First-principles data

With r2SCAN, we obtain for LiPbF3 (R3c, rhombohedral) a bulk modulus K of 42 GPa. Calculations on ReAl31Sb8As24 (R3m, rhombohedral) with r2SCAN+rVV10 yield a formation energy from the elements of -0.4 eV atom⁻¹. Calculations on a neutral N-site vacancy (V_{N}) in Y2HfN3 (Immm, orthorhombic) with r2SCAN yield a change in total supercell magnetisation on introducing a vacancy of 0.00 μ_B. With HSE06, we obtain for PbGaO(BO3) (Pnma, orthorhombic) an average volume per atom of 12 Å³ per atom. Experimentally, it has a volume of 12.14 Å³/atom (299 K, diffraction). With r2SCAN, we obtain for Ca6HfO8(100) surface (Fm-3m, cubic) a γ_surf of 0.8 J/m². Calculations on the (100) surface plane of SrSe2O5 (strontium diselenite) (P-1, triclinic) with r2SCAN yield a γ_surf of 0.4 J/m². With r2SCAN, we obtain for LuZrRu2 (Fm-3m, cubic) a shear modulus of 78 GPa and an elastic modulus of 203 GPa. With HSE06, we obtain for LaZnSbO (P4/nmm, tetragonal) a formation energy from the elements of -1.9 eV atom⁻¹. Calculations on Cu2InGaS4 (I-42m, tetragonal) with HSE06 yield a calculated direct band gap of 1.43 eV and a calculated fundamental gap including spin–orbit effects of 1.42 eV. Calculations on AgZnGaTe3 (C222, orthorhombic) with the study of doping limits (r2SCAN+rVV10, against HSE06's band edges) yield an n-type doping limit below the conduction band minimum of 0.36 eV, a p-type doping limit above the VBM of 0.10 eV and a min(n-type doping limit below CBM, p-type doping limit above VBM) of 0.10 eV. Calculations on the (411) surface plane of V (vanadium) (Im-3m, cubic) with PBEsol yield a γ_surf of 2.9 J/m². Experiment gives V (bcc, Im-3m) a mean surface energy of 2.5 J/m². With r2SCAN, we obtain for a neutral O-site vacancy (V_{O}) in orthorhombic perovskite lanthanum scandate a change in total supercell magnetisation on introducing a vacancy of 0.00 μ_B.